First-principles data

| crystal | symmetry | theory | remark | result | measured |
|---|---|---|---|---|---|
| InO2H | Pnnm | r2SCAN | - | calculated minimum vertical gap between the valence and conduction bands 2.68 eV | InO2H (Pmn21): optical gap 3.7 eV (at an unstated temperature, by diffuse reflectance, on a powder) |
| FeTa3(PO4)6 | R3 | HSE06 | - | calculated minimum vertical gap between the valence and conduction bands 4.60 eV; calculated band gap with SOC 4.56 eV | - |
| monoclinic ordered Hf0.5Ti0.5O2 | No. 13 | HSE06 | - | calculated minimum vertical gap between the valence and conduction bands 5.09 eV; calculated band gap with SOC 4.81 eV; calculated smallest same-k valence-to-conduction gap with SOC 5.07 eV | Hf0.5Ti0.5O2 (orthorhombic, Pbcn): optical gap 3.42 eV (film, annealed, indirect allowed transition, XPS Hf:Ti 0.38:0.62, optical absorption) |
| monoclinic La2NiGeO6 | No. 12 | HSE06 | - | calculated minimum vertical gap between the valence and conduction bands 4.83 eV | - |
| monoclinic Cu3BrF4 | No. 15 | HSE06 | - | calculated minimum vertical gap between the valence and conduction bands 0.29 eV | - |
| Ag2SnSiTe4 | Fmm2 | HSE06 | - | calculated minimum vertical gap between the valence and conduction bands 0.88 eV; calculated band gap with SOC 0.69 eV; calculated smallest same-k valence-to-conduction gap with SOC 0.81 eV | - |
| monoclinic Tl3SmBi2S6 | No. 12 | r2SCAN+rVV10 | 4f levels left out | calculated minimum vertical gap between the valence and conduction bands 1.65 eV | - |
| DyMn2O5 | Pbam | HSE06 | 4f levels left out | calculated minimum vertical gap between the valence and conduction bands 3.12 eV | - |
| KCr3(SO4)2(OH)6 | R-3m | HSE06 | - | calculated minimum vertical gap between the valence and conduction bands 4.50 eV | - |
| double perovskite cesium silver indium bromide | No. 225 | r2SCAN+rVV10 | - | calculated minimum vertical gap between the valence and conduction bands 0.69 eV | optical gap 2.36 eV (powder, diffuse reflectance) |
| triclinic Nb2MoO8 | No. 1 | GW (G0W0 from r2SCAN) | - | calculated minimum vertical gap between the valence and conduction bands 4.13 eV; quasi-particle pole strength at the valence band top 0.74; quasiparticle weight at the conduction band minimum 0.78; calculated band gap with SOC 3.66 eV; calculated smallest same-k valence-to-conduction gap with SOC 4.13 eV | - |
| triclinic Ag(C2H6N2S)(CN) | No. 2 | HSE06 | - | calculated minimum vertical gap between the valence and conduction bands 4.29 eV; calculated band gap with SOC 4.24 eV | - |
| Li2Al2Si3O10·2H2O | Fdd2 | r2SCAN | - | calculated minimum vertical gap between the valence and conduction bands 5.55 eV | - |
| T2-MgAl2C2 | - | GW (G0W0 from r2SCAN) | - | calculated minimum vertical gap between the valence and conduction bands 4.10 eV; quasi-particle pole strength at the valence band top 0.78; quasiparticle weight at the conduction band minimum 0.81 | - |
| LiSr2TcN4 | P21/m | HSE06 | - | calculated minimum vertical gap between the valence and conduction bands 2.33 eV; calculated band gap with SOC 2.33 eV | - |
| cubic ordered Sr0.5Ca0.5Ge2 | No. 216 | HSE06 | - | calculated minimum vertical gap between the valence and conduction bands 0.27 eV; calculated band gap with SOC 0.26 eV; calculated smallest same-k valence-to-conduction gap with SOC 0.26 eV | - |
| monoclinic Fr2RaNb2O7 | No. 12 | HSE06 | - | calculated minimum vertical gap between the valence and conduction bands 4.13 eV; calculated band gap with SOC 3.73 eV; calculated smallest same-k valence-to-conduction gap with SOC 3.95 eV | - |
| RbNaO | P4/nmm | HSE06 | - | calculated minimum vertical gap between the valence and conduction bands 3.80 eV; calculated band gap with SOC 3.66 eV | - |
| triclinic C8H18Cl6N10P6 | No. 2 | HSE06 | - | calculated minimum vertical gap between the valence and conduction bands 5.09 eV; calculated band gap with SOC 5.03 eV | - |
| triclinic Na2NbSe3 | No. 2 | HSE06 | - | calculated minimum vertical gap between the valence and conduction bands 1.26 eV; calculated band gap with SOC 1.23 eV | - |
| orthorhombic KNiAsO4·H2O | No. 31 | r2SCAN+U | - | calculated minimum vertical gap between the valence and conduction bands 4.07 eV | - |
| trigonal Rb2SnAs2S6 | No. 147 | HSE06 | - | calculated minimum vertical gap between the valence and conduction bands 1.80 eV; calculated band gap with SOC 1.72 eV; calculated smallest same-k valence-to-conduction gap with SOC 1.80 eV | - |
| cubic K2NaCrCl6 | No. 225 | HSE06 | - | calculated minimum vertical gap between the valence and conduction bands 3.93 eV | - |
| monoclinic FrMnMo2O8 | No. 12 | r2SCAN+U | - | calculated minimum vertical gap between the valence and conduction bands 1.76 eV; calculated band gap with SOC 1.73 eV | - |